1. NbScS<sub>2</sub>Se<sub>2</sub> (#12), sheet, 1 layer: PBE+D3(BJ) density of states within about 0.2 eV of the Fermi energy 0.176 states/eV per atom
2. CsCl-type PdLi: DFT-PBE density of states within about 0.2 eV of the Fermi energy 0.354 states/eV per atom, ⟨v<sub>F</sub>⟩ 7.352 10⁵ m/s
3. NbC, (0001) film, about 9 Å thick, with In for the outermost Nb: WC density of states within about 0.2 eV of the Fermi energy 0.183 states/eV per atom
4. Ga<sub>2</sub>PtFe(110) slab (#123), 10.5 Å film: PW91 (remark: doubtful) density of states within about 0.2 eV of the Fermi energy 0.686 states/eV per atom
5. TiZrSi<sub>2</sub>(100) slab (#31), 7.5 Å film: DFT-PBE density of states within about 0.2 eV of the Fermi energy 0.598 states/eV per atom
6. IrNiSi2, (010) film, about 12 Å thick (on the ordered crystal's own axes), with Pd for the outermost Ir: DFT-PBE density of states within about 0.2 eV of the Fermi energy 0.408 states/eV per atom
7. CuAl2-type NiZr<sub>2</sub>(101) slab, 6.0 Å film: DFT (LDA) density of states within about 0.2 eV of the Fermi energy 1.258 states/eV per atom
8. fcc Zn: DFT-PBE density of states within about 0.2 eV of the Fermi energy 0.314 states/eV per atom
9. PtIrGeSi(100) slab (#31), 3.6 Å film: DFT-r2SCAN density of states within about 0.2 eV of the Fermi energy 0.440 states/eV per atom
10. TiZrHf<sub>2</sub>N<sub>4</sub> (#12): r2SCAN+D3(BJ) density of states within about 0.2 eV of the Fermi energy 0.361 states/eV per atom
11. L12 Fe3Pt (Pm-3m), (111) surface, 8.6 Å film: DFT-r2SCAN density of states within about 0.2 eV of the Fermi energy 1.164 states/eV per atom, spin polarisation near the Fermi level -64.96 %, largest local magnetic moment (spin contribution) 3.187 Bohr magnetons
12. ThCr2Si2-type Pd<sub>2</sub>LaAs<sub>2</sub>: optB86b-vdW density of states within about 0.2 eV of the Fermi energy 0.342 states/eV per atom
13. BiSn (#64): PBE+D3 density of states within about 0.2 eV of the Fermi energy 0.528 states/eV per atom
14. Au(111) slab, 9.4 Å film: revPBE density of states within about 0.2 eV of the Fermi energy 0.315 states/eV per atom
15. B19 TiAu (Pmma): DFT-r2SCAN density of states within about 0.2 eV of the Fermi energy 0.678 states/eV per atom, ⟨v<sub>F</sub>⟩ 3.664 10⁵ m/s, spin polarisation near the Fermi level 32.25 %, largest local magnetic moment (spin contribution) 0.817 Bohr magnetons [observed: ordered moment = 0.15 μB (for Ti, at 2 K, by neutron diffraction, on a polycrystal)]
16. ZrAs<sub>2</sub>(001) slab (#62), 18.0 Å film: DFT-PBE (remark: doubtful) density of states within about 0.2 eV of the Fermi energy 0.105 states/eV per atom
17. Co<sub>2</sub>CaP<sub>2</sub>(100) slab (#139), 3.9 Å film: revPBE (remark: doubtful) density of states within about 0.2 eV of the Fermi energy 0.482 states/eV per atom
18. RhVHf<sub>2</sub> (#123): DFT-PBE density of states within about 0.2 eV of the Fermi energy 1.040 states/eV per atom, ⟨v<sub>F</sub>⟩ 3.231 10⁵ m/s
19. In (I4/mmm), (001) surface, 20.2 Å film: r2SCAN+D3(BJ) (remark: doubtful) density of states within about 0.2 eV of the Fermi energy 0.399 states/eV per atom
20. TlMg<sub>2</sub>Ba(110) slab (#225), 8.1 Å film: DFT-r2SCAN (remark: doubtful) density of states within about 0.2 eV of the Fermi energy 0.540 states/eV per atom
21. Ti<sub>2</sub>CTe<sub>2</sub> (#139), sheet, 2 layers: DFT (LDA) density of states within about 0.2 eV of the Fermi energy 1.035 states/eV per atom
22. Fe<sub>2</sub>O<sub>3</sub>(0001) slab (#167), 8.9 Å film: DFT-PBE (remark: doubtful) density of states within about 0.2 eV of the Fermi energy 0.931 states/eV per atom, spin polarisation near the Fermi level -61.11 %
23. Sn<sub>2</sub>AsI (#166): DFT-PBE density of states within about 0.2 eV of the Fermi energy 0.124 states/eV per atom
24. AlCuAg(100) slab (#44), 7.6 Å film: DFT (LDA) density of states within about 0.2 eV of the Fermi energy 0.251 states/eV per atom